Calculated properties

Calculations on D022 VPt3 (I4/mmm) (spins ferromagnetic) with WC yield a near-Fermi-level density of states (DOS, window half-width ≈ 0.4 eV) of 0.940 states/eV per atom, a near-EF spin polarization of 18.19 % and a largest on-site spin moment of 0.490 μ_B. As measured, VPt3 (phase not stated) has an ordered moment of 1 μB (for V, 1.7 K, atomically ordered).
With PET-OMAD-S+D3(BJ) (machine-learned potential), we obtain for tetraphosphorus nonasulfide (P21/c, #14) a volume of 22.0 Å^3/atom. As measured, P4S9 (P21/c) has a volume of 25.03 Å³/atom (diffraction).
Calculations on Al5InP2As4 (P3m1, #156) ((0001) in-plane biaxial strain of -1.5%) with r2SCAN+D3(BJ) yield an absorption edge at α = 10 μm⁻¹ of 3.082 eV, a reflectivity at 589 nm of 27.86 %, a refractive index n (λ = 589 nm) of 3.234, an optical extinction coefficient at a wavelength of 589 nm of 0.076, a refractive index n (λ = 193 nm) of 1.550 and an optical extinction coefficient at a wavelength of 193 nm of 2.842.
Calculations on TaSbRh6 (P4/mmm, #123) (-3.6% uniaxial deformation along [110], cell otherwise fixed) with r2SCAN+D3(BJ)-ATM+SOC yield a near-Fermi-level density of states (DOS, window half-width ≈ 0.2 eV) of 0.554 states/eV per atom.
Calculations on Cr2InGaO8 (P-3m1, #164) with DFT-r2SCAN yield a formation energy per atom of -1.68 eV/atom.
Calculations on Ti2CoTe4 (C2/m, #12) with PBEsol+DMFT yield a maximum long-time d-shell magnetic moment in the paramagnetic phase of 0.536 μ_B, an instantaneous d-shell moment (maximum over sites) of 1.647 μ_B and a quasiparticle mass enhancement of 1.563.
Calculations on cubic bismuth stannate (+2% uniaxial deformation along [110], cell otherwise fixed) with DFT-r2SCAN yield a median optical transition energy E_med of 6.377 eV, a strain energy per atom of 4.141 meV atom⁻¹ and a uniaxial stress (+ tensile, − compressive) of 5.259 GPa.
Calculations on zinc-blende magnesium selenide (F-43m, #216) (under biaxial strain of +3% in the (001) plane, other dimensions fixed) with DFT-PBEsol yield a median optical transition energy E_med of 5.640 eV, a strain energy per atom of 13.31 meV atom⁻¹ and a half-trace of the in-plane stress tensor (compression negative) of 2.708 GPa.
Calculations on Bi2Sn3Se3Te3 (C2/m, #12) ((010) in-plane biaxial strain of +1%) with MACE-MPA-0 (machine-learned potential) yield a strain energy per atom of 1.714 meV atom⁻¹ and a half-trace of the in-plane stress tensor (compression negative) of 0.836 GPa.
With DFT-PBEsol, we obtain for ZrSi2 (Cmcm) (+1.5% uniaxial strain along [100]) a volume of 16.4 Å^3/atom. Measurements on unstrained ZrSi2 (Cmcm) find a volume of 16.71 Å³/atom (diffraction).
With PBEsol+DMFT, we obtain for Ca2IrNi3P4 (P-4m2) (at 4 GPa) a calculated electronic band gap of 0.00 eV.
With HSEsol, we obtain for GaCd2AgS2Se2 (Cm, #8) a calculated electronic band gap of 0.87 eV.
With PET-OMat-S (machine-learned potential), we obtain for Na5RbAs2 (Immm, #71) ((010) in-plane biaxial strain of -1%) a strain energy per atom of 0.652 meV atom⁻¹ and a half-trace of the in-plane stress tensor (compression negative) of -0.322 GPa.
With DFT-HSE06, we obtain for γ-magnesium hydride a lattice parameter a of 4.471 Å, a b of 5.396 Å, a c lattice constant of 4.892 Å, a density of 1.481 g/cc, a mean nearest-neighbor separation of 1.903 Å and a d_min(H–first shell) of 1.903 Å. Measurements on it find a = 4.521, b = 5.438, c = 4.934 Å (295 K, powder diffraction, on the paper's own axes). Measurements on MgH2 (tetragonal, P42/mnm) find a density of 1.45 g/cm³ (298 K).
With DFT-HSE06, we obtain for PoCl2 (Fm-3m) a volume of 28.3 Å^3/atom. As measured, PoCl2 (Pmmm) has a volume of 23.77 Å³/atom (diffraction).
Calculations on TiZr2C2 (Immm) with DFT-r2SCAN yield a density of 5.850 g/cc, a mean nearest-neighbor separation of 2.228 Å, a lattice parameter a of 3.224 Å, a b of 4.707 Å, a c lattice constant of 9.516 Å and a mean Ti-site bond distance (CN = 4) of 2.215 Å.
With DFT-r2SCAN, we obtain for Zn4Cd3S3Te4 (R3m, #160) a formation energy per atom of -0.62 eV/atom.
Calculations on CoRh5 (P4/mmm, #123) with DFT-r2SCAN (remark: doubtful) yield a magnetization M of 0.00 Bohr magnetons per atom.
Calculations on Sc3Zn2In (P4/mmm) with DFT-PBEsol yield a near-Fermi-level density of states (DOS, window half-width ≈ 0.2 eV) of 0.816 states/eV per atom, a VRH shear modulus G of 44.43 GPa, a VRH Young's modulus of 112.6 GPa, an elastic tensor component C11 of 114.1 GPa, an elastic tensor component C12 of 59.46 GPa and an elastic tensor component C13 of 68.86 GPa.
Calculations on Sr2CdO3 (C2/m, #12) with DFT-PBEsol yield a calculated electronic band gap of 2.07 eV.
Calculations on CdHgZn2S4 (P1) with Stillinger-Weber (force field) yield a bulk modulus K of 76 GPa.
With AM05, we obtain for Mg5RhCu (P4/mmm) a bulk modulus K of 60 GPa.
With r2SCANh, we obtain for ZrBiLaBaO6 (R3, #146) a calculated electronic band gap of 4.40 eV.
With DFT-PBEsol, we obtain for AuCoTi4 (P4/mmm, #123) a near-Fermi-level density of states (DOS, window half-width ≈ 0.2 eV) of 0.651 states/eV per atom, a near-EF spin polarization of -3.85 %, a largest on-site spin moment of 0.442 μ_B, a magnetocrystalline anisotropy energy E_MCA (positive favors an easy axis) of -0.001 meV atom⁻¹, a volumetric magnetocrystalline anisotropy Kmc (positive for easy axis, negative for easy plane) of -0.011 MJ/m³ and an orbital moment of the most magnetic element of 0.016 μ_B.